Crystal & Space group & System & Method & Remark & Cell volume per atom [Å³/atom] & lab value \\
\hline
PuGa & No. 139 & uniaxial strain ε = +1.5% along [110] & LDA & doubtful: it relaxed to a cell whose proportions differ from the given one's by over 8% & 18.8 & - \\
Pb₂Ag₂Bi₂Se₃S₃ & No. 6 & - & PBEsol & - & 24.9 & - \\
Ga₄SbN₃ & No. 186 & - & r2SCAN & - & 15.0 & - \\
Sb₂Te₃ & No. 167 & uniaxial strain ε = +2% along [11̄00] & TM & - & 34.2 & unstrained Sb2Te3 (R-3m): volume = 31.97 Å³/atom (302 K, diffraction) \\